Al2NP in P3m1, trigonal by PBEsol -> elastic constant C44 48.98 GPa, Poisson's ratio (Hill average) 0.295, Vickers hardness (empirical estimate) 8.367 GPa, longitudinal speed of sound in a polycrystal 8.327 km/s, transverse speed of sound in a polycrystal 4.490 km/s, elastic Debye temperature 605.8 K
L10 PtZn in P4/mmm by PBEsol -> bulk modulus 204 GPa
Hf2TiNbN4 in I-4m2, tetragonal by r2SCAN -> density of states within about 0.2 eV of the Fermi level 0.413 states/eV per atom
rock-salt HfC in Fm-3m by PBEsol -> density of states within about 0.4 eV of the Fermi level 0.152 states/eV per atom, Drude plasma energy (mean over directions) 3.549 eV, resistivity times mean free path, ρλ (mean over directions) 27.07 10⁻¹⁶ Ω m²
hcp Tl by optB88-vdW -> density of states within about 0.2 eV of the Fermi level 0.451 states/eV per atom, mean Fermi velocity 10.36 10⁵ m/s
Ga2Se3 in R-3c, rhombohedral by PET-OMAD-S (machine-learned potential) -> volume 21.3 Å³/atom; vs observed: Ga2Se3 (Cc): volume 24.56 Å³/atom (diffraction)
YRh3C in Pm-3m by MS2 -> volume 14.2 Å³/atom
rhombohedral NaNbO3 in R3c, rhombohedral by PBE (remark: doubtful) -> mean electron mass 1.03 m_e
RuO2 in P42/mnm by PBEsol -> phonon-limited resistivity at 300 K 39.6 μΩ cm; vs observed: resistivity 35.2 μΩ cm (rutile, 300 K)
SrCa3 in Pm-3m, cubic by PBEsol (remark: doubtful: the average over energy may be far from the value at the Fermi level itself, and can even change the other way) -> density of states within about 0.4 eV of the Fermi level 1.210 states/eV per atom
CdSe in P63/mmc, hexagonal by r2SCAN -> volume 23.3 Å³/atom; vs observed: CdSe (P63mc): volume 28.05 Å³/atom (diffraction)
NaInSe2 in R-3m, rhombohedral, P = 2 GPa by PBEsol on HSE06 bands with spin–orbit coupling -> electron mobility at 300 K (mean over directions) 92.30 cm²/(V s), electron mobility at 300 K (in the basal plane) 99.78 cm²/(V s), electron mobility at 300 K (along c) 77.34 cm²/(V s), hole mobility at 300 K (mean over directions) 13.12 cm²/(V s), hole mobility at 300 K (in the basal plane) 17.96 cm²/(V s), hole mobility at 300 K (along c) 3.436 cm²/(V s)